Q: What does HSE06 give for Cu substituting for Pd in K2PdBr4 (P4/mmm) (25% Cu)?
A: The M_tot per cell is 1 Bohr magnetons and the maximum site-projected spin moment is 0.518 Bohr magnetons.

Task: estimate the LDA result for Si substituting for C in Zr2CS MAX phase (P63/mmc) (1 in 8).
Answer: density of states N(E) averaged over approximately EF ± 0.4 eV 0.218 states/eV per atom

Q: What does PBEsol give for HfWO4(100) surface (#65) (10.1 Å thick layer)?
A: The vacuum work function is 4.82 eV.

Task: estimate the revPBE result for the (001) surface plane of VO2(B) (#12) (12.3 Å thick layer).
Answer: vacuum work function 4.51 eV
Experiment gives VO2 (P21/c) a work function of 4.81 eV.

Task: estimate the SevenNet-0+D3(BJ) (machine-learned potential) result for a neutral vacant O site (4-fold site) in Rb2Hf2O5 (#123) (36-atom supercell, referenced to the pure elements).
Answer: E_f 5.55 eV

Q: What does vdW-DF-cx give for delafossite AgInO2(11-20) surface (4.9 Å thick layer)?
A: The valence band maximum below the vacuum level is 5.12 eV.

Q: What does LDA give for Zn substituting for Ni in Ni (Fm-3m) (6.25% Zn)?
A: The length of lattice vector a is 3.438 Å, the average of the 12 shortest interatomic distances from the doping site is 2.450 Å and the ΔV_atom/V_atom is 1.139 %.

Q: What does PBE give for Mg2PtAg(110) surface (#123) (6.6 Å thick layer)?
A: The vacuum work function is 4.03 eV.

Task: estimate the PBE+D3(BJ) result for an atomically thin sheet of VSnS2Se2 (#12) (1-layer-thick film).
Answer: net spin moment 0.16 μB/atom

Q: What does PBE give for Li4Hf2MoWO12 (#5) (remark: doubtful: the cell and its end members may not have kept one structure)?
A: The mixing enthalpy with respect to C2 Li2HfMoO6 and C2 Li2HfWO6 is 0.037 meV atom⁻¹.

Task: estimate the PBE result for CdHg4Se5(100) surface (#119) (6.6 Å thick layer).
Answer: E_vac − E_CBM 4.65 eV

Q: What does r2SCAN give for MoSi2-type AlAu2(001) surface (#139) (13.1 Å thick layer) (remark: doubtful)?
A: The density of states N(E) averaged over approximately EF ± 0.2 eV is 0.257 states/eV per atom.

Task: estimate the PET-OMAD-S (machine-learned potential) result for a neutral vacant Hf site in HfTi3N4 (#166) (32-atom supercell, referenced to the pure elements).
Answer: E_f 2.73 eV

Task: estimate the PBE result for Cs2PdHgI6 (#139).
Answer: density ρ 4.936 g cm⁻³, mean nearest-neighbour distance 3.001 Å, length of lattice vector a 8.673 Å, cell length c 11.93 Å and average nearest-neighbor distance for iodine atoms 2.676 Å

Task: estimate the PBE result for ScAlO3 (#12).
Answer: V/N 11.5 Å³ per atom
In the lab, ScAlO3 (Pnma) shows a volume of 9.30 Å³/atom (diffraction).

Q: What does PBEsol give for Au on the Mg site (site 3 of 3) in Mg2ZnO3 (#187) (1/16 substitution)?
A: The theoretical maximum gap around the Fermi energy is 0.649 eV and the theoretical E_LUMO − E_HOMO is 0.335 eV.